Relaxed structures from a DFT study of interstitial Mn in Si2CN4 (Aea2)

They can include metastable forms and reference structures, such as a clean host or a free molecule. Learned potentials proposed many of the starting structures, and made any amorphous part.

A periodic cell (C24MnN96Si48, charge +2, atomic moments summing to 4.6 μB), relaxed in r2SCAN:
169
Lattice="0 -13.9259 0 0 0 -14.5487 10.9346 -6.963 -7.2743" pbc="T T T"
N 10.25 -17.109 -21.077
Si 7.66 -18.029 -19.41
Si 10.402 -16.753 -19.394
Si 8.756 -9.731 -19.399
C 8.227 -6.914 -19.168
N 10.828 -15.145 -19.129
N 8.431 -8.102 -19.133
N 8.042 -5.725 -19.149
N 8.88 -17.07 -18.654
N 7.531 -10.695 -18.664
N 10.268 -10.121 -18.657
Si 8.722 -16.714 -16.977
Si 7.696 -11.08 -16.993
Si 4.934 -9.795 -16.973
Si 10.421 -9.761 -16.973
Si 6.008 -4.162 -16.992
N 8.32 -15.1 -16.69
C 8.208 -13.899 -16.748
N 8.085 -12.701 -16.74
N 10.83 -8.146 -16.721
C 5.425 -6.973 -16.718
N 5.618 -5.782 -16.717
N 5.217 -8.161 -16.65
N 7.509 -17.705 -16.233
N 10.242 -17.067 -16.235
N 6.174 -10.745 -16.234
N 3.43 -10.253 -16.223
N 8.898 -10.102 -16.233
N 4.775 -3.186 -16.238
Si 7.677 -18.045 -14.557
Si 4.926 -16.761 -14.573
Si 10.402 -16.707 -14.558
Si 0.5 -11.124 -14.556
Si 6.048 -11.117 -14.565
Si 8.743 -9.745 -14.555
Si 2.183 -4.328 -14.568
Si 3.259 -9.92 -14.549
Mn 2.407 -15.268 -14.368
C 5.351 -13.929 -14.357
C 0.037 -0.044 -14.366
N 4.845 -15.052 -14.322
N 10.765 -15.087 -14.28
C 10.924 -13.893 -14.295
N 0.025 -12.778 -14.328
N 5.749 -12.803 -14.342
N 2.815 -8.31 -14.264
N 8.351 -8.126 -14.284
C 2.71 -7.115 -14.296
C 8.166 -6.936 -14.299
N 2.606 -5.909 -14.264
N 0.213 -1.272 -14.348
N 7.968 -5.746 -14.249
N 6.165 -17.617 -13.795
N 8.89 -17.082 -13.805
N 2.044 -10.918 -13.8
N 7.535 -10.733 -13.803
N 4.774 -10.242 -13.802
N 10.256 -10.095 -13.803
N 0.701 -3.87 -13.798
N 3.372 -3.248 -13.831
N 2.734 -15.16 -12.211
Si 8.731 -16.719 -12.129
Si 2.189 -11.13 -12.089
Si 7.69 -11.077 -12.119
Si 4.938 -9.787 -12.143
Si 10.418 -9.752 -12.126
Si 0.516 -4.181 -12.098
Si 6.004 -4.122 -12.126
Si 3.252 -2.902 -12.107
N 5.261 -8.135 -11.969
C 5.43 -6.941 -11.966
N 8.355 -15.095 -11.86
C 2.665 -13.964 -11.915
C 8.214 -13.897 -11.882
C 0.013 -6.985 -11.86
N 5.583 -5.743 -11.926
N 8.062 -12.701 -11.846
N 10.832 -8.143 -11.826
N 0.141 -5.788 -11.806
N 2.557 -12.789 -11.736
N 7.507 -17.688 -11.377
N 10.243 -17.097 -11.384
N 0.671 -10.785 -11.375
N 6.171 -10.711 -11.376
N 3.423 -10.167 -11.389
N 8.9 -10.095 -11.375
N 2.041 -3.819 -11.355
N 4.77 -3.146 -11.384
Si 7.664 -18.045 -9.699
Si 10.409 -16.764 -9.71
Si 4.93 -16.71 -9.694
Si 0.52 -11.096 -9.68
Si 6.016 -11.07 -9.699
Si 3.269 -9.775 -9.709
Si 8.756 -9.747 -9.698
Si 2.206 -4.152 -9.663
N 5.271 -15.077 -9.482
C 5.472 -13.887 -9.479
N 2.892 -8.15 -9.481
C 2.746 -6.956 -9.46
N 10.858 -15.166 -9.41
C 0.01 -13.909 -9.442
N 0.136 -12.711 -9.386
N 5.659 -12.699 -9.432
N 8.472 -8.115 -9.371
C 8.24 -6.931 -9.443
N 2.604 -5.761 -9.386
N 8.027 -5.746 -9.443
N 6.151 -17.671 -8.954
N 8.894 -17.086 -8.953
N 2.049 -10.736 -8.961
N 7.528 -10.698 -8.952
N 10.271 -10.165 -8.956
N 4.786 -10.114 -8.961
N 3.411 -3.138 -8.955
N 0.685 -3.785 -8.947
Si 8.734 -16.698 -7.282
Si 2.211 -11.077 -7.28
Si 7.69 -11.056 -7.279
Si 10.44 -9.841 -7.289
Si 4.948 -9.74 -7.287
Si 0.526 -4.123 -7.268
Si 5.992 -4.102 -7.273
Si 3.259 -2.778 -7.273
N 2.879 -15.087 -7.001
N 8.418 -15.061 -7.024
C 2.731 -13.892 -7.03
C 8.259 -13.865 -7.04
N 2.582 -12.697 -6.995
N 8.114 -12.668 -6.998
N 5.316 -8.115 -7.029
C 5.472 -6.92 -7.044
N 0.146 -5.736 -6.97
N 5.632 -5.726 -7
N 7.508 -17.651 -6.531
N 0.688 -10.715 -6.545
N 6.175 -10.703 -6.534
N 3.432 -10.104 -6.538
N 8.918 -10.058 -6.54
N 2.049 -3.763 -6.535
N 4.777 -3.128 -6.523
Si 0.526 -11.086 -4.88
Si 6.018 -11.07 -4.861
Si 3.276 -9.75 -4.865
Si 2.202 -4.134 -4.87
Si 4.932 -16.699 -4.848
C 0.027 -13.908 -4.617
C 5.477 -13.89 -4.601
N 0.171 -12.712 -4.605
N 5.665 -12.7 -4.596
N 2.905 -8.131 -4.575
C 2.758 -6.936 -4.609
N 2.618 -5.738 -4.573
N 5.281 -15.08 -4.53
N 6.141 -17.689 -4.107
N 2.044 -10.719 -4.125
N 4.784 -10.123 -4.104
N 0.688 -3.792 -4.111
N 3.399 -3.131 -4.107
Si 2.188 -11.118 -2.477
Si 0.52 -4.191 -2.455
N 2.55 -12.811 -2.358
Si 3.253 -2.883 -2.435
C 2.675 -13.988 -2.234
C 0.027 -7.004 -2.188
N 0.143 -5.804 -2.17
N 2.759 -15.192 -1.943
N 0.684 -10.813 -1.686
N 2.05 -3.87 -1.675

A periodic cell (C24MnN96Si48, charge +1, atomic moments summing to 3.9 μB), relaxed in r2SCAN with forces of up to 0.11 eV/Å left:
169
Lattice="0 -13.9259 0 0 0 -14.5487 10.9346 -6.963 -7.2743" pbc="T T T"
N 10.762 -8.134 -21.599
N 10.226 -17.11 -21.079
Si 7.637 -18.113 -19.394
Si 10.375 -16.761 -19.398
Si 8.739 -9.814 -19.391
C 10.924 -13.949 -19.182
N 10.685 -15.128 -19.107
N 8.388 -8.184 -19.129
C 8.159 -7.002 -19.134
N 7.914 -5.821 -19.068
N 8.868 -17.165 -18.651
N 7.506 -10.776 -18.651
N 10.248 -10.194 -18.642
Si 8.703 -16.818 -16.976
Si 7.665 -11.164 -16.978
Si 4.971 -9.762 -16.997
Si 10.413 -9.841 -16.964
Si 5.941 -4.111 -16.98
N 5.465 -8.123 -16.793
C 5.434 -6.927 -16.794
N 8.296 -15.2 -16.683
C 8.149 -14.002 -16.739
N 7.99 -12.805 -16.736
N 10.779 -8.218 -16.683
N 5.27 -5.706 -16.74
N 7.473 -17.809 -16.236
N 10.223 -17.18 -16.24
N 6.152 -10.747 -16.234
N 8.897 -10.218 -16.225
N 3.436 -9.985 -16.248
N 4.769 -3.091 -16.218
C 2.859 -6.92 -14.735
Si 10.382 -16.818 -14.569
Si 0.541 -11.061 -14.57
Si 8.748 -9.834 -14.557
Si 7.623 -18.132 -14.548
Si 4.945 -16.688 -14.524
Si 5.982 -11.076 -14.547
Si 3.269 -9.658 -14.542
N 2.721 -5.668 -14.494
Si 2.225 -4.052 -14.52
C 0.014 -13.903 -14.379
N 0.208 -12.713 -14.39
N 10.742 -15.187 -14.31
C 10.924 -13.997 -14.304
C 5.466 -13.886 -14.289
N 5.556 -12.686 -14.277
N 8.402 -8.202 -14.304
C 8.171 -7.021 -14.314
N 7.93 -5.839 -14.268
N 5.376 -15.088 -14.24
N 2.92 -8.044 -14.182
N 6.12 -17.718 -13.799
N 8.867 -17.181 -13.818
N 7.515 -10.776 -13.808
N 2.05 -10.672 -13.829
N 10.263 -10.195 -13.8
N 4.79 -10.072 -13.811
N 0.698 -3.76 -13.802
N 3.416 -3.073 -13.778
Si 8.699 -16.778 -12.153
Si 2.203 -11.078 -12.162
Si 7.671 -11.132 -12.132
Si 4.944 -9.769 -12.12
Si 10.398 -9.787 -12.137
Si 0.546 -4.164 -12.13
Si 5.963 -4.151 -12.118
Si 3.257 -2.774 -12.084
N 2.571 -12.712 -11.962
N 8.315 -15.148 -11.934
C 2.723 -13.903 -11.886
C 8.192 -13.949 -11.919
N 10.776 -8.16 -11.883
C 5.45 -6.966 -11.857
N 0.217 -5.802 -11.926
N 5.55 -5.765 -11.861
N 2.87 -15.096 -11.751
N 8.078 -12.749 -11.845
N 5.36 -8.167 -11.783
N 7.491 -17.739 -11.381
N 10.222 -17.111 -11.393
N 6.153 -10.776 -11.393
N 0.684 -10.75 -11.398
N 8.889 -10.152 -11.382
N 3.423 -10.14 -11.387
N 2.052 -3.79 -11.373
N 4.775 -3.157 -11.359
Si 7.648 -18.097 -9.706
Si 4.926 -16.76 -9.676
Si 10.351 -16.727 -9.723
Si 0.525 -11.158 -9.733
Si 5.999 -11.139 -9.719
Si 3.253 -9.816 -9.709
Si 8.722 -9.798 -9.708
Si 2.207 -4.187 -9.704
N 10.623 -15.046 -9.519
N 0.165 -12.792 -9.508
C 2.733 -7.006 -9.465
C 8.207 -6.984 -9.461
N 2.593 -5.809 -9.463
C 0.005 -0.062 -9.487
N 5.293 -15.145 -9.359
C 5.467 -13.955 -9.437
N 5.645 -12.764 -9.448
N 2.873 -8.201 -9.399
N 8.395 -8.174 -9.414
N 8.026 -5.794 -9.444
N 8.864 -17.12 -8.955
N 2.034 -10.796 -8.967
N 7.51 -10.765 -8.959
N 4.774 -10.182 -8.973
N 6.139 -17.748 -8.947
N 10.233 -10.183 -8.941
N 0.694 -3.852 -8.932
N 3.411 -3.217 -8.937
Si 8.702 -16.772 -7.272
Si 2.194 -11.16 -7.294
Si 7.674 -11.128 -7.282
Si 4.935 -9.812 -7.309
Si 10.393 -9.767 -7.268
Si 0.542 -4.222 -7.256
Si 5.981 -4.178 -7.274
Si 3.25 -2.862 -7.265
N 2.803 -15.186 -6.971
N 8.299 -15.152 -7.011
C 2.695 -13.984 -7.032
C 8.177 -13.953 -7.045
N 2.58 -12.784 -7.027
N 8.059 -12.752 -7.022
N 5.293 -8.185 -7.035
C 5.436 -6.989 -7.047
N 0.18 -5.843 -6.954
N 5.568 -5.791 -6.987
N 3.417 -10.176 -6.555
N 7.5 -17.766 -6.525
N 0.679 -10.8 -6.533
N 6.155 -10.763 -6.541
N 8.889 -10.157 -6.524
N 2.074 -3.892 -6.497
N 4.777 -3.184 -6.526
Si 4.941 -16.71 -4.867
Si 5.992 -11.096 -4.865
Si 3.273 -9.776 -4.903
Si 0.53 -11.109 -4.846
N 2.923 -8.089 -4.76
Si 2.22 -4.128 -4.808
N 5.349 -15.098 -4.605
C 0.036 -13.932 -4.596
C 5.451 -13.897 -4.621
N 5.547 -12.697 -4.571
C 2.79 -6.92 -4.569
N 0.243 -12.744 -4.519
N 2.681 -5.731 -4.234
N 6.124 -17.704 -4.102
N 2.034 -10.653 -4.105
N 4.784 -10.088 -4.127
N 0.686 -3.792 -4.094
N 3.414 -3.096 -4.1
Si 2.216 -10.976 -2.425
Si 0.536 -4.111 -2.419
Si 3.277 -2.667 -2.436
N 2.873 -14.993 -2.152
C 2.747 -13.791 -2.18
C 0.045 -6.941 -2.208
N 2.621 -12.596 -2.147
N 0.492 -5.803 -2.123
Mn 2.968 -5.811 -1.986
N 0.695 -10.633 -1.688
N 2.078 -3.703 -1.693

A periodic cell (C24MnN96Si48, charge +1, atomic moments summing to 3.9 μB), relaxed in r2SCAN:
169
Lattice="0 -13.9259 0 0 0 -14.5487 10.9346 -6.963 -7.2743" pbc="T T T"
C 10.913 -20.846 -21.651
N 10.749 -8.115 -21.644
N 10.241 -17.06 -21.079
Si 7.685 -18.061 -19.368
Si 10.409 -16.704 -19.391
Si 8.749 -9.76 -19.402
N 10.765 -15.075 -19.165
N 8.374 -8.135 -19.155
C 8.229 -6.94 -19.149
N 8.091 -5.743 -19.085
N 7.526 -10.719 -18.652
N 10.266 -10.105 -18.654
N 6.165 -17.701 -18.644
N 8.891 -17.054 -18.648
Si 8.739 -16.695 -16.967
Si 7.687 -11.065 -16.974
Si 4.94 -9.738 -16.978
Si 10.429 -9.743 -16.979
Si 6.006 -4.109 -16.964
N 8.368 -15.075 -16.697
C 8.211 -13.88 -16.725
N 8.053 -12.686 -16.691
N 5.304 -8.114 -16.713
N 10.804 -8.12 -16.715
C 5.468 -6.92 -16.725
N 5.631 -5.727 -16.673
N 7.527 -17.676 -16.227
N 10.252 -17.057 -16.216
N 6.166 -10.702 -16.236
N 3.428 -10.107 -16.222
N 8.91 -10.095 -16.23
N 4.799 -3.126 -16.22
Si 7.68 -18.045 -14.559
Si 6.004 -11.076 -14.569
Si 8.756 -9.741 -14.556
Si 4.959 -16.712 -14.541
Si 10.411 -16.699 -14.539
Si 0.539 -11.063 -14.549
Si 3.276 -9.748 -14.542
Si 2.229 -4.099 -14.541
N 5.373 -15.101 -14.251
C 5.511 -13.904 -14.315
N 0.13 -12.686 -14.343
N 5.664 -12.709 -14.312
N 2.913 -8.119 -14.278
N 8.392 -8.117 -14.277
C 2.758 -6.922 -14.307
C 8.244 -6.923 -14.312
N 2.596 -5.728 -14.28
N 8.105 -5.725 -14.28
N 10.769 -15.078 -14.236
N 6.163 -17.716 -13.804
N 8.877 -17.044 -13.797
N 2.043 -10.708 -13.797
N 7.519 -10.7 -13.82
N 4.784 -10.134 -13.795
N 10.264 -10.113 -13.797
N 0.711 -3.731 -13.8
N 3.443 -3.132 -13.79
Si 7.672 -11.115 -12.169
Si 8.72 -16.787 -12.119
N 8.089 -12.789 -12.082
Si 2.204 -11.09 -12.123
Si 4.963 -9.824 -12.111
Si 10.409 -9.78 -12.116
Si 5.998 -4.193 -12.142
Si 0.556 -4.102 -12.126
Si 3.302 -2.793 -12.106
C 8.188 -13.968 -11.939
C 2.767 -13.907 -11.871
N 2.542 -12.724 -11.9
C 5.51 -7.017 -11.888
C 10.907 -6.955 -11.862
C 0.009 -6.919 -11.905
N 5.638 -5.817 -11.886
N 0.174 -5.727 -11.874
N 2.986 -15.092 -11.794
N 5.394 -8.215 -11.826
N 10.703 -8.143 -11.805
N 8.261 -15.168 -11.646
N 7.526 -17.789 -11.372
N 10.246 -17.093 -11.38
N 6.171 -10.833 -11.378
N 0.69 -10.712 -11.374
N 8.905 -10.227 -11.371
N 3.439 -10.146 -11.372
N 2.068 -3.754 -11.374
N 4.809 -3.217 -11.371
Si 7.663 -18.23 -9.709
Si 5 -16.801 -9.695
Si 10.375 -16.726 -9.713
Si 5.984 -11.243 -9.697
Si 0.534 -11.068 -9.693
Si 8.722 -9.9 -9.693
Si 3.302 -9.776 -9.696
Si 2.233 -4.121 -9.7
Mn 7.726 -15.129 -9.509
N 10.391 -15.03 -9.46
C 5.965 -14.002 -9.499
C 0.013 -13.886 -9.463
C 10.851 -13.897 -9.489
N 5.463 -12.847 -9.505
C 8.216 -7.087 -9.453
C 2.799 -6.94 -9.463
N 5.712 -15.263 -9.449
N 0.155 -12.689 -9.426
N 8.278 -8.287 -9.413
N 2.986 -8.132 -9.437
N 8.164 -5.877 -9.431
N 2.62 -5.746 -9.431
N 8.824 -17.126 -8.979
N 4.812 -10.195 -8.956
N 0.715 -3.75 -8.954
N 3.461 -3.139 -8.96
N 7.537 -10.914 -8.943
N 2.049 -10.703 -8.95
N 10.251 -10.195 -8.949
N 6.151 -3.959 -8.949
Si 8.721 -16.789 -7.265
N 8.249 -15.124 -7.304
Si 2.202 -11.087 -7.28
Si 4.952 -9.818 -7.285
Si 10.412 -9.762 -7.288
Si 0.559 -4.105 -7.278
Si 3.301 -2.786 -7.282
Si 7.679 -11.124 -7.239
Si 5.999 -4.208 -7.247
N 2.973 -15.084 -7.012
C 2.764 -13.897 -7.043
C 8.175 -13.931 -7.027
N 2.55 -12.712 -7.003
N 5.353 -8.198 -7.028
C 5.499 -7.005 -6.987
C 0.017 -6.923 -7.021
N 0.194 -5.732 -7.007
N 5.655 -5.812 -6.879
N 8.075 -12.755 -6.832
N 7.52 -17.727 -6.508
N 6.16 -10.783 -6.515
N 0.685 -10.723 -6.523
N 3.43 -10.132 -6.53
N 8.899 -10.133 -6.533
N 2.071 -3.738 -6.531
N 4.807 -3.189 -6.533
Si 4.962 -16.727 -4.859
Si 0.545 -11.104 -4.854
Si 3.272 -9.755 -4.859
Si 2.236 -4.111 -4.86
Si 6.002 -11.096 -4.828
N 5.365 -15.107 -4.62
C 5.49 -13.908 -4.599
N 0.163 -12.726 -4.579
N 2.885 -8.132 -4.592
C 2.755 -6.933 -4.63
N 2.618 -5.736 -4.604
N 5.626 -12.713 -4.522
N 2.049 -10.72 -4.1
N 4.786 -10.108 -4.103
N 0.717 -3.764 -4.105
N 3.444 -3.137 -4.102
Si 2.204 -11.06 -2.423
Si 0.581 -4.125 -2.433
Si 3.289 -2.767 -2.427
N 2.915 -15.066 -2.172
C 2.714 -13.878 -2.177
N 0.29 -5.797 -2.191
N 2.504 -12.691 -2.12
N 0.689 -10.638 -1.67
N 2.072 -3.74 -1.672

A periodic cell (C12MnN48Si24, charge +1, atomic moments summing to 3.9 μB), relaxed in r2SCAN with forces of up to 0.16 eV/Å left:
85
Lattice="10.9346 0 0 5.4673 -6.963 -7.2743 5.4673 6.963 -7.2743" pbc="T T T"
C 10.945 -0.052 -14.303
C 16.375 0.093 -14.325
N 19.268 -1.249 -11.906
C 19.102 -0.053 -11.948
N 18.937 1.142 -11.935
N 13.583 1.202 -11.884
C 13.696 0.004 -11.848
N 13.813 -1.193 -11.737
Si 10.37 -2.834 -9.763
Si 7.67 -4.133 -9.701
Si 13.105 -4.144 -9.706
Si 15.861 -2.831 -9.699
N 10.771 -1.156 -9.715
Si 11.433 2.819 -9.705
Si 16.919 2.798 -9.699
Si 8.708 4.159 -9.733
Si 14.174 4.152 -9.697
N 16.251 -1.211 -9.477
C 10.89 0.012 -9.517
C 16.424 -0.019 -9.453
N 16.592 1.174 -9.375
N 10.979 1.206 -9.194
N 17.078 -3.815 -8.969
N 11.603 -3.709 -8.955
N 14.342 -3.196 -8.96
N 8.869 -3.119 -8.969
N 12.958 3.146 -8.975
N 7.498 3.203 -8.968
N 10.23 3.82 -8.963
N 15.692 3.773 -8.965
Si 6.021 -4.189 -7.291
Si 11.412 -4.055 -7.28
Si 14.207 -2.859 -7.28
Si 8.681 -2.71 -7.282
Si 7.692 2.85 -7.294
Si 13.097 2.782 -7.308
Si 15.853 4.102 -7.285
Si 10.37 4.269 -7.3
N 8.157 -1.109 -7.098
C 13.591 -0.045 -7.051
C 8.645 0.051 -7.089
Mn 10.386 1.194 -7.093
N 5.722 -5.835 -7.03
N 10.956 -5.669 -7.019
N 13.917 -1.199 -7.013
N 13.194 1.105 -7.033
N 8.374 1.31 -7.036
N 5.238 5.728 -6.968
N 10.867 5.845 -7.021
N 6.152 3.126 -6.555
N 11.54 3.168 -6.576
N 7.519 -3.769 -6.537
N 12.944 -3.77 -6.539
N 15.705 -3.265 -6.533
N 10.236 -3.026 -6.528
N 14.332 3.687 -6.548
N 8.851 3.921 -6.545
Si 7.67 -4.153 -4.869
Si 13.106 -4.183 -4.873
Si 4.921 -2.884 -4.863
N 10.963 1.163 -4.934
Si 5.997 2.746 -4.881
Si 11.428 2.833 -4.862
Si 14.178 4.087 -4.882
Si 10.38 -2.82 -4.824
Si 8.699 4.168 -4.844
N 5.338 -1.275 -4.584
C 5.499 -0.081 -4.642
C 10.884 -0.024 -4.624
N 5.658 1.115 -4.634
N 10.779 -1.195 -4.396
N 6.125 -3.886 -4.113
N 11.59 -3.825 -4.113
N 3.399 -3.227 -4.116
N 8.853 -3.151 -4.103
N 12.944 3.131 -4.124
N 7.496 3.16 -4.117
N 4.748 3.691 -4.138
N 10.214 3.757 -4.1
N 2.893 -1.175 -2.216
C 2.757 0.022 -2.219
C 8.135 -0.008 -2.159
N 2.622 1.219 -2.169
N 8.31 -1.201 -2.11
N 7.953 1.185 -2.145

A periodic cell (C24MnN96Si48, charge +1, atomic moments summing to 3.9 μB), relaxed in r2SCAN with forces of up to 0.10 eV/Å left:
169
Lattice="0 -13.9259 0 0 0 -14.5487 10.9346 -6.963 -7.2743" pbc="T T T"
N 10.905 -8.037 -21.558
N 10.254 -16.921 -21.066
Si 7.672 -18.02 -19.415
Si 10.401 -16.715 -19.361
Si 8.725 -9.7 -19.369
C 10.899 -13.911 -19.155
N 8.081 -5.714 -19.172
C 8.228 -6.905 -19.114
N 10.798 -15.086 -18.954
N 8.385 -8.097 -18.988
N 7.534 -10.724 -18.658
N 8.88 -17.056 -18.641
N 10.241 -10.116 -18.629
Si 8.721 -16.75 -16.951
Si 7.689 -11.115 -16.985
Si 4.962 -9.813 -16.989
Si 5.992 -4.165 -16.987
Si 10.409 -9.783 -16.941
N 8.108 -12.737 -16.766
C 5.476 -6.988 -16.764
C 8.219 -13.937 -16.727
N 5.353 -8.187 -16.745
N 10.819 -8.177 -16.653
N 5.593 -5.787 -16.72
N 8.341 -15.134 -16.632
N 7.506 -17.744 -16.232
N 10.249 -17.121 -16.23
N 6.17 -10.788 -16.229
N 3.442 -10.154 -16.232
N 8.889 -10.143 -16.216
N 4.772 -3.197 -16.226
Si 7.659 -18.107 -14.557
Si 10.41 -16.786 -14.55
Si 6.016 -11.15 -14.553
Si 3.306 -9.787 -14.56
Si 2.17 -4.144 -14.561
Si 4.926 -16.78 -14.548
Si 0.505 -10.975 -14.544
Si 8.734 -9.805 -14.537
N 10.786 -15.166 -14.264
C 5.444 -13.965 -14.3
C 10.93 -13.971 -14.303
C 0.008 -13.789 -14.306
N 5.651 -12.778 -14.299
N 0.058 -12.588 -14.265
N 3.014 -8.117 -14.332
C 2.659 -6.972 -14.343
C 8.193 -6.996 -14.298
N 2.225 -5.832 -14.302
N 8.021 -5.804 -14.292
N 5.231 -15.151 -14.238
N 8.364 -8.188 -14.24
N 6.146 -17.74 -13.799
N 8.888 -17.148 -13.817
N 7.525 -10.789 -13.798
N 2.037 -10.677 -13.802
N 4.796 -10.179 -13.798
N 10.253 -10.172 -13.8
N 0.614 -3.753 -13.829
N 3.411 -3.261 -13.794
Si 8.728 -16.764 -12.153
N 0.039 -5.757 -12.167
Si 2.201 -11.114 -12.142
Si 7.686 -11.129 -12.117
Si 4.955 -9.82 -12.117
Si 10.406 -9.798 -12.132
Si 6 -4.172 -12.118
Si 0.505 -4.091 -12.115
Si 3.259 -2.852 -12.123
N 2.54 -12.763 -11.963
N 2.849 -15.156 -11.893
N 8.384 -15.13 -11.906
C 2.701 -13.958 -11.949
C 8.238 -13.935 -11.896
N 5.322 -8.193 -11.854
C 5.484 -6.998 -11.883
N 5.641 -5.802 -11.855
N 8.109 -12.737 -11.821
N 10.837 -8.194 -11.848
N 7.508 -17.701 -11.375
N 10.243 -17.132 -11.4
N 6.167 -10.794 -11.37
N 0.687 -10.745 -11.386
N 3.434 -10.183 -11.377
N 8.886 -10.121 -11.382
N 2.024 -3.823 -11.381
N 4.765 -3.215 -11.373
Si 7.689 -18.01 -9.691
Si 4.92 -16.756 -9.699
Si 10.395 -16.718 -9.75
N 10.811 -15.045 -9.663
Si 0.532 -11.123 -9.706
Si 6.031 -11.13 -9.684
Si 3.28 -9.828 -9.7
Si 8.721 -9.712 -9.721
Si 2.19 -4.188 -9.696
N 5.225 -15.114 -9.475
C 10.913 -13.868 -9.51
N 0.151 -12.748 -9.476
N 8.356 -8.087 -9.47
C 2.724 -7.014 -9.484
C 8.239 -6.886 -9.466
N 2.516 -5.826 -9.491
C 0.015 -0.018 -9.456
C 5.491 -13.939 -9.442
N 5.751 -12.762 -9.361
N 2.916 -8.201 -9.432
N 8.133 -5.688 -9.397
N 6.165 -17.689 -8.952
N 8.894 -16.996 -8.957
N 2.051 -10.787 -8.959
N 7.532 -10.687 -8.95
N 3.413 -3.235 -8.951
N 4.79 -10.182 -8.949
N 10.247 -10.047 -8.948
N 0.677 -3.828 -8.949
Si 8.701 -16.592 -7.274
Si 2.217 -11.153 -7.283
Si 7.725 -11.031 -7.276
Si 4.955 -9.803 -7.278
Si 10.389 -9.607 -7.285
Si 0.526 -4.192 -7.27
Si 6.024 -4.144 -7.278
Si 3.254 -2.868 -7.273
N 8.185 -14.989 -7.077
C 8.685 -13.833 -7.076
Mn 10.443 -12.705 -7.083
N 2.859 -15.174 -7.014
C 2.726 -13.976 -7.047
N 2.59 -12.778 -7.022
N 8.429 -12.571 -7.027
N 5.322 -8.173 -7.014
C 5.516 -6.981 -7.049
N 0.141 -5.811 -7.004
N 5.716 -5.79 -7.03
N 7.529 -17.64 -6.535
N 0.699 -10.792 -6.535
N 6.187 -10.777 -6.538
N 3.439 -10.182 -6.532
N 8.874 -9.949 -6.524
N 2.043 -3.846 -6.517
N 4.771 -3.221 -6.528
Si 4.92 -16.762 -4.86
Si 0.538 -11.141 -4.859
Si 6.032 -11.136 -4.862
Si 3.28 -9.825 -4.858
Si 2.194 -4.194 -4.838
N 5.253 -15.133 -4.587
C 5.491 -13.953 -4.627
N 0.165 -12.762 -4.58
N 5.727 -12.77 -4.596
N 2.922 -8.194 -4.595
C 2.735 -7.005 -4.594
C 0.029 -0.032 -4.611
N 2.541 -5.815 -4.519
N 6.151 -17.712 -4.109
N 2.048 -10.774 -4.097
N 4.793 -10.193 -4.11
N 0.663 -3.839 -4.095
N 3.406 -3.208 -4.103
Si 2.193 -11.101 -2.414
Si 0.509 -4.088 -2.417
Si 3.269 -2.813 -2.437
N 2.904 -15.112 -2.175
C 2.693 -13.924 -2.168
N 2.47 -12.739 -2.095
N 0.056 -5.707 -1.932
N 0.691 -10.643 -1.672
N 2.033 -3.772 -1.678

A periodic cell (C12MnN48Si24, charge -1, atomic moments summing to 3.8 μB), relaxed in r2SCAN with forces of up to 0.17 eV/Å left:
85
Lattice="10.9346 0 0 5.4673 -6.963 -7.2743 5.4673 6.963 -7.2743" pbc="T T T"
C 11.003 -0.047 -14.294
N 19.268 -1.183 -11.88
C 19.154 0.016 -11.908
N 19.051 1.217 -11.865
N 13.882 -1.159 -11.782
C 13.691 0.032 -11.834
N 13.481 1.221 -11.808
Si 7.734 -4.151 -9.711
Si 13.168 -4.08 -9.722
Si 15.94 -2.857 -9.698
Si 10.427 -2.709 -9.722
Si 16.978 2.777 -9.698
Si 11.478 2.951 -9.709
Si 8.717 4.151 -9.708
Si 14.279 4.19 -9.697
N 10.68 -1.06 -9.455
C 16.474 -0.049 -9.468
C 10.912 0.125 -9.475
N 16.578 1.152 -9.468
N 16.372 -1.249 -9.41
N 11.133 1.309 -9.437
N 17.141 -3.863 -8.952
N 11.682 -3.625 -8.968
N 8.928 -3.159 -8.954
N 14.42 -3.188 -8.958
N 12.999 3.304 -8.952
N 10.249 3.9 -8.955
N 7.56 3.113 -8.941
N 15.765 3.743 -8.935
N 11.031 -5.773 -7.371
Si 6.019 -4.17 -7.255
Si 11.478 -4.181 -7.313
Si 8.769 -2.832 -7.266
Si 14.231 -2.817 -7.283
Si 13.151 2.852 -7.294
Si 15.934 4.089 -7.252
Si 10.433 4.265 -7.254
Si 7.717 2.794 -7.246
N 13.805 -1.189 -7.088
C 13.673 0.01 -7.115
N 13.518 1.208 -7.11
N 5.649 -5.807 -6.994
N 8.396 -1.21 -6.992
C 8.271 -0.012 -7.005
N 8.173 1.19 -6.963
N 5.428 5.713 -6.99
N 10.806 5.845 -6.833
N 7.545 -3.802 -6.524
N 13.001 -3.792 -6.546
N 10.283 -3.194 -6.526
N 15.737 -3.187 -6.53
N 6.177 3.076 -6.497
N 11.638 3.195 -6.542
N 8.902 3.824 -6.527
N 14.395 3.781 -6.528
Si 13.182 -4.127 -4.867
Si 10.454 -2.826 -4.86
Si 4.968 -2.656 -4.87
N 5.295 -1.022 -4.87
Si 11.507 2.828 -4.871
Si 8.777 4.184 -4.854
Si 14.237 4.17 -4.858
Si 7.685 -4.107 -4.831
Si 6.009 2.75 -4.788
N 10.861 -1.2 -4.634
C 11.012 -0.005 -4.64
N 11.171 1.191 -4.584
N 5.593 1.243 -4.177
N 11.661 -3.798 -4.097
N 6.185 -3.666 -4.105
N 8.936 -3.155 -4.097
N 3.444 -3.135 -4.113
N 7.561 3.205 -4.119
N 13.027 3.18 -4.108
N 10.287 3.77 -4.098
N 4.832 3.877 -4.122
C 5.39 -0.063 -4.011
N 2.627 -1.228 -2.18
N 8.626 -1.101 -2.18
C 2.689 -0.026 -2.217
C 8.291 0.056 -2.191
Mn 5.32 0.759 -2.169
N 2.783 1.192 -2.191
N 7.951 1.219 -2.142
C 5.393 -0.101 -0.353
